Simulation summary

At the GGA-PBEsol level, ordered In0.5Ga0.5YN2 (space group P-42m) shows a cell volume per atom of 16 Å^3/atom.

At the PET-OMAD-S (machine-learned potential) level, TlCuSe2 (space group I-42d) (biaxially strained by -0.75% in the (110) plane) shows a cell volume per atom of 25 Å^3/atom. As measured, unstrained TlCuSe2 (I-42d) has a volume of 24.81 Å³/atom (diffraction).

At the GGA-PBEsol level, CuAu-type In0.5Ga0.5P shows a cell volume per atom of 23 Å^3/atom.

According to PET-OMAD-S (machine-learned potential), Nb2TlCsO7 (space group P4/mmm) (at p = 2 GPa) has a cell volume per atom of 15 Å^3/atom.

According to SevenNet-l3i5 (machine-learned potential), ordered Sn0.2Si0.8C (space group P3m1) (+2% uniaxial deformation along [1-100]) has a cell volume per atom of 12 Å^3/atom.

At the PET-OMat-S (machine-learned potential) level, VZnBaO4 (space group I4mm) shows a cell volume per atom of 15 Å^3/atom.

According to vdW-DF-cx, Pt5InPb (space group P4/mmm) has a cell volume per atom of 18 Å^3/atom.

According to GGA-PBE, PbCdSSe (space group Cm) has a cell volume per atom of 30 Å^3/atom.

At the PET-MAD-S 1.6+D3(BJ) (machine-learned potential) level, lithium aluminate (space group P4_12_12) (biaxially strained by -0.8% in the (001) plane) shows a cell volume per atom of 10 Å^3/atom. Measurements on unstrained LiAlO2 (P41212) find a volume of 10.43 Å³/atom (345 K, diffraction).

At the GGA-PBEsol level, ordered InP0.5As0.5 (space group P3m1) shows a cell volume per atom of 27 Å^3/atom.

According to DFT-LDA, cubic germanium telluride (space group Fm-3m) has a cell volume per atom of 25 Å^3/atom. Experiment gives it a volume of 27.16 Å³/atom (diffraction).

According to PET-MAD-S 1.6+D3(BJ) (machine-learned potential), MgZnNF (space group P-6m2) has a cell volume per atom of 12 Å^3/atom.